Compound & Space group & Functional & Atomic volume [Å³ per atom] & observed \\
\hline
nitratine (NaNO₃) & R-3c, rhombohedral & DFT (LDA) & 11 & volume = 12.28 Å³/atom (diffraction) \\
8H-SiC & - & DFT-PBEsol & 10 & volume = 10.34 Å³/atom (8-layer polytype, diffraction) \\